| Crystal | Space group | Case | Theory | Remark | Result | experiment |
|---|---|---|---|---|---|---|
| ordered Ge0.5Si0.5O2 | Cmmm | +1.2% uniaxial strain along [001] | rigid-ion Morse (force field) | - | energy relative to the unstrained cell 1.592 meV/atom; uniaxial stress, positive in tension 4.757 GPa | - |
| Al3As2Sb | P3m1 | - | MACE-MPA-0 (machine-learned potential) | - | volume 25 Å³/atom | - |
| AlB5N6 | P-62m | -1.5% uniaxial strain along [1-100] | GFN1-xTB (tight binding) | - | calculated band gap 2.2 eV | - |
| BiGa3P2 | I-4m2 | - | PET-OMAD-S (machine-learned potential) | - | lowest optical phonon at the zone centre (negative if imaginary) 54.28 cm⁻¹ | - |
| AlN | - | - | DFT (PBEsol) | without LO-TO splitting | highest zone-center phonon frequency 713 cm-1 | AlN (F-43m): highest zone-centre phonon 646 cm⁻¹ (film, infrared spectroscopic ellipsometry) |
| AlB3N2P2 | P3m1 | - | GLLB-SC | - | calculated smallest direct gap 0.268 eV | - |
| ordered Ge0.2Si0.8C | I-4 | - | DFT (PBEsol) | doubtful | mean electron effective mass 0.30 m_e | - |
| In2Ga3AlN6 | P3m1 | - | GFN1-xTB (tight binding) | - | volume 14 Å³/atom | - |
| Al4As3O16P | I-4 | - | DFT-LDA | - | calculated band gap 4.3 eV | - |
| zircon-type ScPO4 | I41/amd | +1.5% uniaxial strain along [110] | r2SCAN meta-GGA | - | calculated band gap 5.3 eV | unstrained ScPO4 (I41/amd): optical gap 7.5 eV (powder, exciton peak in VUV luminescence excitation spectrum) |
| InTe | C2/m | - | LDA (VWN) | - | calculated band gap 0.0 eV | InTe (tetragonal TlSe-type, I4/mcm): band gap 0.4 eV (77 K, scanning tunnelling spectroscopy) |
| ordered In0.5Ga0.25Al0.25Sb | P3m1 | - | LAK | doubtful: the cell isn't fully relaxed | calculated band gap 0.0 eV | - |
| Hf2SSe5Zr | P3m1 | +1.5% biaxial strain in the (0001) plane, other dimensions held | HSE06@PBE | - | calculated band gap 1.2 eV | - |
| Ba3NbS9SrTa | P3m1 | - | MACE-MPA-0 (machine-learned potential) | - | formation energy -1.5 eV/atom | - |
| GeNbSi3Ti | C2 | - | DFT (PBE) | - | density of states at the Fermi level 0.257 states/eV per atom | - |
| Cs2N2SZn3 | P6/mmm | - | PET-OMat-S (machine-learned potential) | - | formation energy -0.2 eV/atom | - |
| CdHgZnS3 | P3m1 | +2% biaxial strain in the (0001) plane | DFT (PBE) | - | energy relative to the unstrained cell 5.322 meV/atom; mean in-plane stress, positive in tension 1.860 GPa | - |
| CdPbSeTe | R3m | - | DFT (PBE) | - | volume 29 Å³/atom | - |
| Bi3SbS3Te3 | R3m | +2% uniaxial strain along [1-100] | PBE+D3(BJ) | - | hole mass (harmonic mean over directions) 0.254 m_e; energy relative to the unstrained cell 1.907 meV/atom; uniaxial stress, positive in tension 1.050 GPa | - |
| SiS2 | P3221 | - | MACE-MPA-0 (machine-learned potential) | - | shear modulus (Hill average) 19.97 GPa; Young's modulus (Hill average) 49.80 GPa; elastic constant C11 47.94 GPa; elastic constant C12 24.47 GPa; elastic constant C13 15.60 GPa; elastic constant C33 95.34 GPa | - |
| ordered Sn0.5Si0.5O2 | P2 | +0.75% uniaxial strain along [010] | DFT (PBEsol) | - | mean electron effective mass 0.49 m_e | - |
| GeCSi2O8 | C2 | - | revPBE | - | calculated band gap 4.3 eV | - |
| ReS2Se2Ta | P-6m2 | - | rev-vdW-DF2 | - | density 8.435 g/cm³; mean distance to the nearest neighbour 2.501 Å; lattice constant a 3.328 Å; lattice constant c 12.09 Å; mean distance from the Re site to its 6 nearest neighbours 2.525 Å | - |
| ZrTaSi2 | Pmmm | - | DFT (PBEsol) | - | density of states within about 0.2 eV of the Fermi level 0.517 states/eV per atom; mean Fermi velocity 5.761 10⁵ m/s | - |